{"compound": "Hf3Br2Cl4", "space_group": "P3m1", "system": "-0.75% biaxial strain in the (0001) plane", "method": "rev-vdW-DF2", "electron effective mass [m0]": 0.54}
{"compound": "paramelaconite (Cu4O3)", "system": "-1.5% uniaxial strain along [100]", "method": "PBEsol", "remark": "doubtful", "average volume per atom [Å3/atom]": 12, "experiment": "unstrained Cu4O3 (I41/amd): volume 12.09 Å³/atom (diffraction)"}
{"compound": "magnesium vanadium sulfide (MgVS2)", "space_group": "#12", "method": "r2SCAN", "net magnetization [μ_B/atom]": 0.0}
{"compound": "Zr6FeNi intermetallic", "space_group": "#139", "method": "MACE-MPA-0 (machine-learned potential)", "elastic stiffness c44 [GPa]": 42.74, "ν_VRH": 0.358, "longitudinal wave velocity of the polycrystalline aggregate [km s⁻¹]": 4.667, "speed of sound (shear waves, polycrystal) [km s⁻¹]": 2.192, "θD from elastic constants [K]": 272.3}
{"compound": "Ir7Cd intermetallic", "space_group": "#225", "system": "on the lattice of Ir7Ga", "method": "GFN1-xTB (tight binding)", "Hill shear modulus [GPa]": 129.2, "E_Hill [GPa]": 334.0, "elastic stiffness c11 [GPa]": 379.5, "elastic stiffness c12 [GPa]": 213.8, "elastic stiffness c44 [GPa]": 173.9, "ν_VRH": 0.293}
{"compound": "La4CuAg2In intermetallic", "space_group": "#166", "method": "r2SCAN", "average volume per atom [Å3/atom]": 28}
{"compound": "Pb3SnSeTe2S", "space_group": "#25", "system": "-1.6% biaxial strain in the (001) plane", "method": "HSE06", "mean biaxial stress (tension positive) [GPa]": -1.583}
{"compound": "β1-Cu3Al", "space_group": "#225", "method": "PBEsol", "mean density of states in a window of roughly ±0.2 eV centred on EF [states/eV per atom]": 0.266, "average vF [10⁵ m/s]": 11.80}
{"compound": "rocksalt KBr", "space_group": "#225", "system": "+1.5% uniaxial strain along [111]", "method": "PBEsol", "a [Å]": 6.566, "theoretical density [g/cm^3]": 2.793, "average nearest-neighbor distance [Å]": 3.283, "minimum first-shell distance around Br [Å]": 3.283, "longest Br bond length in the first coordination shell [Å]": 3.283, "average Poisson strain [%]": -0.523, "experiment": "unstrained KBr (cubic, Fm-3m): density 2.74 g/cm³ (single crystal, 298 K); unstrained KBr (rock salt, Fm-3m): a = 6.597 Å"}
{"compound": "rhenium palladium oxide (RePdO4)", "space_group": "#14", "method": "PBEsol+DMFT", "calculated band gap [eV]": 0.0}
{"compound": "CuZnS2O8", "space_group": "#12", "method": "HSE06", "minimum first-shell distance around O [Å]": 1.454, "longest O bond length in the first coordination shell [Å]": 1.485}
{"compound": "ScTa2Sn4 intermetallic", "space_group": "#139", "method": "PBEsol", "mean density of states in a window of roughly ±0.2 eV centred on EF [states/eV per atom]": 0.713}
{"compound": "rocksalt TiC", "space_group": "#225", "system": "+1% uniaxial strain along [110]", "method": "MEAM (force field)", "strain energy per atom [meV/atom]": 1.175, "applied uniaxial stress (σ > 0 for tension) [GPa]": 3.457}
{"compound": "Ti4AlN3", "space_group": "P63/mmc", "method": "HSE12s", "average volume per atom [Å3/atom]": 11, "experiment": "volume 11.33 Å³/atom (diffraction)"}
{"compound": "Cu2ZnSiSe2Te2", "space_group": "#5", "method": "PET-OMAD-S+D3(BJ) (machine-learned potential)", "ΔHf [eV per atom]": -0.2}
{"compound": "Rh4Ir intermetallic", "space_group": "#166", "method": "r2SCAN", "average volume per atom [Å3/atom]": 14}
{"compound": "platinum silicide (Pt2Si)", "space_group": "#225", "method": "optB86b-vdW", "ΔHf [eV per atom]": -0.7, "experiment": "Pt2Si (I4/mmm): formation enthalpy -213 kJ/mol (298 K)"}
{"compound": "Mn3Ni5 intermetallic", "space_group": "#65", "system": "+2% uniaxial strain along [010]", "method": "SOGGA", "net magnetization [μ_B/atom]": 1.6}
{"compound": "Zn2Hg3SeTe4", "space_group": "#71", "method": "HSE06", "remark": "doubtful: it includes the strain energy of another functional's geometry", "ΔHf [eV per atom]": -0.1}
{"compound": "InAl3BN5", "space_group": "#160", "method": "PBEsol", "calculated band gap [eV]": 1.1}
{"compound": "potassium strontium niobium oxide (K2SrNb2O7)", "space_group": "#139", "method": "PBEsol", "bulk elastic modulus [GPa]": 103}
{"compound": "AuCu2GeTe4", "space_group": "#121", "system": "+3% biaxial strain in the (001) plane", "method": "PET-MAD-S 1.6 (machine-learned potential)", "average volume per atom [Å3/atom]": 28}
{"compound": "tin oxide (SnO2)", "space_group": "#227", "system": "+1.5% shear strain between [110] and [001]", "method": "PBEsol", "remark": "doubtful", "hole effective mass (harmonic mean over directions) [m0]": 3.407}
{"compound": "CrZn3 intermetallic", "space_group": "#139", "method": "HISS", "average volume per atom [Å3/atom]": 15}
{"compound": "tantalum niobium sulfide (TaNb3S8)", "space_group": "#44", "system": "at 3 GPa", "method": "r2SCAN+D3(BJ)", "mean density of states in a window of roughly ±0.4 eV centred on EF [states/eV per atom]": 0.646}
{"compound": "LaBaO2Br", "space_group": "#107", "method": "TASK", "hole effective mass (harmonic mean over directions) [m0]": 3.320}
{"compound": "calcium yttrium oxide (CaY2O4)", "space_group": "#227", "method": "AM05", "average volume per atom [Å3/atom]": 16}
{"compound": "Fe7Ni intermetallic", "space_group": "#47", "system": "-2% biaxial strain in the (100) plane", "method": "PET-OMat-S (machine-learned potential)", "average volume per atom [Å3/atom]": 11}
{"compound": "FeSi-type RuSi", "space_group": "#198", "system": "-0.75% biaxial strain in the (111) plane", "method": "WC", "calculated minimum direct energy gap [eV]": 0.339, "experiment": "unstrained RuSi (P213): band gap 0.31 eV (activated resistivity)"}
{"compound": "C24H28N2O4", "space_group": "#15", "system": "at 2 GPa", "method": "vdW-DF-cx", "electron effective mass [m0]": 1.45}
{"compound": "Pb5SnS5Te", "space_group": "#156", "system": "-1% biaxial strain in the (0001) plane", "method": "r2SCAN+rVV10", "average volume per atom [Å3/atom]": 28}
{"compound": "manganese zinc tungsten oxide (MnZn2WO6)", "space_group": "#1", "system": "spins 120° spiral", "method": "BLYP", "maximum atom-resolved spin moment [μ_B]": 4.420, "E − E(FM start) [meV per Mn atom]": -13.61}